First-principles data

## barium strontium zirconium oxide (BaSrZr<sub>2</sub>O<sub>6</sub>) (#123)
PBEsol+SOC results
V/N: 14.4 Å³ per atom

## elpasolite BiNaCs$_2$F$_6$
LDA results
V/N: 17.8 Å³ per atom
experiment: volume = 19.40 Å³/atom (diffraction)

## yttrium scandium aluminum nitride (YSc<sub>3</sub>Al<sub>3</sub>N<sub>7</sub>) (#160), +2.4% biaxial strain in the (0001) plane
PBEsol results
V/N: 10.8 Å³ per atom

## strontium dichloride (SrCl<sub>2</sub>) (#136)
MACE-MPA-0 (machine-learned potential) results
V/N: 34.8 Å³ per atom
experiment: SrCl2 (Fm-3m): volume = 28.23 Å³/atom (diffraction)

## Ga<sub>3</sub>SbAs<sub>2</sub> (#44)
PET-MAD-S 1.6 (machine-learned potential) results
V/N: 24.7 Å³ per atom

## calcite-type gallium orthoborate
r2SCAN+rVV10 results
V/N: 8.5 Å³ per atom
experiment: volume = 8.53 Å³/atom (100 K, diffraction)

## CdHgSTe (#156)
r2SCAN results
V/N: 30.6 Å³ per atom

## 3C-gallium(III) phosphide
PBE results
V/N: 21.3 Å³ per atom
experiment: volume = 20.24 Å³/atom (diffraction)

## zinc-blende AlP (F-43m)
PBEsol results
V/N: 20.4 Å³ per atom

## L12 Ni3Fe (Pm-3m)
r2SCAN results
V/N: 10.8 Å³ per atom
experiment: volume = 11.14 Å³/atom (diffraction)

## In<sub>4</sub>Ga<sub>2</sub>P<sub>3</sub>Sb<sub>3</sub> (#8), +0.8% biaxial strain in the (001) plane
PBEsol results
V/N: 27.9 Å³ per atom

## Cs<sub>2</sub>SnGeBr<sub>3</sub>Cl<sub>3</sub> (#47)
PBEsol results
V/N: 33.2 Å³ per atom